zinc-blende CuO, +2.4% uniaxial strain along [110], other dimensions held; GGA-PBEsol (remark: without LO-TO splitting); highest optical phonon frequency at Γ 309 cm⁻¹ [expt.: unstrained CuO (monoclinic (tenorite), C2/c): highest zone-centre phonon 625 cm⁻¹ (powder, 300 K, Raman spectroscopy)]
CoGe₂ (Fm-3m), on the lattice of CoSi2; GGA-PBEsol (remark: without LO-TO splitting); highest optical phonon frequency at Γ 312 cm⁻¹